Calculated properties

Q: What does HISS give for the (11-20) surface of Sc2BiS (R-3m) (5.7 Å film)?
A: The calculated band-gap energy is 0.00 eV.

Q: What does HSE12s give for ordered YGa₀.₂Al₀.₈ (P4/mmm)?
A: The calculated band-gap energy is 0.00 eV.

Q: What does TM give for InRuMg₂ (Cmcm)?
A: The calculated band-gap energy is 0.00 eV.

Q: What does DFT-LDA give for a (100) film of CaScSe2 (about 8 Å thick ({110} on the underlying cubic axes), with Mg for the outermost Ca)?
A: The calculated band-gap energy is 0.00 eV.

Q: What does GGA-PBEsol give for CaCs₂Cl₂I₂ (100) (I4/mmm) (10.8 Å film)?
A: The calculated band-gap energy is 3.95 eV.

Task: estimate the HSE06 hybrid DFT result for Ir₅Ru (P4/mmm).
Answer: calculated band-gap energy 0.00 eV

Q: What does HSE06 hybrid DFT give for ordered Ba₀.₅Sr₀.₅ (Fd3̄m)?
A: The calculated band-gap energy is 0.00 eV.

Task: estimate the HSE06 hybrid DFT result for Ni₇As₂Te (100) (I4/mmm) (5.7 Å film).
Answer: calculated band-gap energy 0.00 eV

Task: estimate the HSE06 hybrid DFT result for the (110) surface of LaCoPdSb2 (P4/nmm) (6.8 Å film).
Answer: calculated band-gap energy 0.00 eV

Task: estimate the HSE06 hybrid DFT result for La2Co3Ir (R-3m).
Answer: calculated band-gap energy 0.00 eV

Q: What does HSEsol+SOC give for Pb₃S₂Se (100) (Immm) (4.2 Å film)?
A: The calculated band-gap energy is 1.89 eV.

Task: estimate the revTPSS result for RuAsSe (010) (P2₁/c) (9.1 Å film).
Answer: calculated band-gap energy 0.00 eV

Task: estimate the GGA-PBEsol result for IrTaGe (Pnma).
Answer: calculated band-gap energy 0.00 eV
When IrTaGe (cubic half-Heusler (LiAlSi-type), F-43m) is measured, the band gap is 1.64 eV (ceramic, 300 K, UV-vis diffuse reflectance).

Task: estimate the HSEsol result for VNiGe (Pnma).
Answer: calculated band-gap energy 0.00 eV

Task: estimate the PBEsol+DMFT result for trirutile-type nickel tantalate (001) (13.5 Å film).
Answer: calculated band-gap energy 3.63 eV

Task: estimate the r2SCAN meta-GGA result for K3NbO2S2 (Fmm2).
Answer: calculated band-gap energy 3.59 eV

Q: What does MGGAC give for GaPdMg (100) (Pnma) (11.6 Å film)?
A: The calculated band-gap energy is 0.00 eV.

Q: What does HSE12s give for Pd₅MnMg₄ (P4/mmm) (remark: not the ground state)?
A: The calculated band-gap energy is 0.00 eV.

Q: What does HSE06 hybrid DFT give for PtCoFe (I4mm)?
A: The calculated band-gap energy is 0.00 eV.

Task: estimate the HSE06 hybrid DFT result for MoW₂ (100) (I4/mmm) (11.0 Å film).
Answer: calculated band-gap energy 0.00 eV

Task: estimate the HSE12s result for Ta3TiV6W2 (R3m).
Answer: calculated band-gap energy 0.00 eV

Task: estimate the HISS+SOC result for a (001) slab of LaSe₂ (lanthanum diselenide) (P2₁/c) (4.2 Å film).
Answer: calculated band-gap energy 3.40 eV
In the lab, LaSe2 (P21/c) shows a band gap of 1.06 eV (film, optical transmission).

Task: estimate the GGA-PBEsol result for Al₃Ga₃Sb₂PAs₃ (010) (Cm) (18.4 Å film).
Answer: calculated band-gap energy 0.64 eV

Task: estimate the HSE06 hybrid DFT result for Sc₂SbBi (010) (Pbcm) (7.2 Å film).
Answer: calculated band-gap energy 0.00 eV

Q: What does r2SCAN+rVV10 give for Co₃V (R3̄m)?
A: The calculated band-gap energy is 0.00 eV.

Q: What does r2SCAN meta-GGA give for AlAg₅ (Cmmm)?
A: The calculated band-gap energy is 0.00 eV.

Q: What does PBEsol+DMFT give for TiTa2NbC4 (P4mm)?
A: The calculated band-gap energy is 0.00 eV.

Q: What does HSE06 hybrid DFT give for a slab cut parallel to the (001) plane of Rh₂Ir (about 11 Å thick, with Cu for the outermost Ir)?
A: The calculated band-gap energy is 0.00 eV.

Task: estimate the GGA-PBEsol result for CoTiGeSi (100) (Pmn2₁) (7.6 Å film).
Answer: calculated band-gap energy 0.00 eV

Q: What does HISS give for K2Cd3SnP4 (Cm)?
A: The calculated band-gap energy is 0.38 eV.

Q: What does DD-r2SCANH give for V₂Pb₂SrO₈ (R3̄m)?
A: The calculated band-gap energy is 5.01 eV.

Task: estimate the HISS result for FeRaLiF₆ (112̄0) (P312) (10.6 Å film).
Answer: calculated band-gap energy 6.10 eV